DFT results

Ge₂N₂O(010) in Cc, No. 9, 10.8 Å film by PBEsol → IP 6.7 eV
RuTiO₄(010) in Cmmm, No. 65, 13.3 Å film by PBE → surface energy 0.5 J m⁻²
SiO2 in I-4 by MACE-MPA-0 (machine-learned potential) (remark: doubtful) → volume 17 Å^3/atom [experiment: SiO2 (P3121): volume = 12.62 Å³/atom (diffraction)]
TiSrO₃ in P4mm, No. 99, neutral vacant strontium site, 40-atom cell by PW91 (remark: doubtful: the moment doesn't fit the electron count, so bands are partly filled on this k-mesh) → net spin magnetic moment per cell 1.471 Bohr magnetons, maximum site-projected spin moment 0.051 Bohr magnetons
C15 TiCo2 in Fd-3m, Sc substituting for Ti, 25% Sc by PBE → average DOS within approximately ±0.4 eV of the Fermi level 1.354 states/eV per atom
Ta2NbN3 in P3, Sb substituting for Nb (3-fold site), 1 in 6 by PBEsol → average DOS within approximately ±0.4 eV of the Fermi level 0.127 states/eV per atom
tetragonal perovskite SnSrO₃ by r2SCAN → ΔH_f -2.5 eV atom⁻¹
KCsSiF₆ in F-43m, No. 216 by PBEsol → incompressibility 20 GPa
GeSiSO3 in P1 by MACE-MPA-0 (machine-learned potential) → ΔH_f -1.9 eV atom⁻¹
Ca2PbO4 in Pbam, (010) surface, 4.9 Å film by HSE06@PBE → calculated VBM–CBM gap 3.1 eV [experiment: bulk Ca2PbO4 (orthorhombic, Pbam): band gap = 2.94 eV (powder)]
AlY₃O₆ in R3, No. 146 by SevenNet-0 (machine-learned potential) → elastic tensor component C44 68.29 GPa, Poisson's ratio (Voigt–Reuss–Hill average) 0.301, longitudinal acoustic velocity (polycrystalline average) 6.775 km s⁻¹, transverse wave speed c_T in a polycrystalline solid 3.618 km s⁻¹, Debye temperature from elastic constants 510.9 K
ordered AlSe₀.₅S₀.₅ in R3m, No. 160, nanosheet, 4 layers by PBE+D3 (remark: doubtful) → CBM depth below vacuum 4.1 eV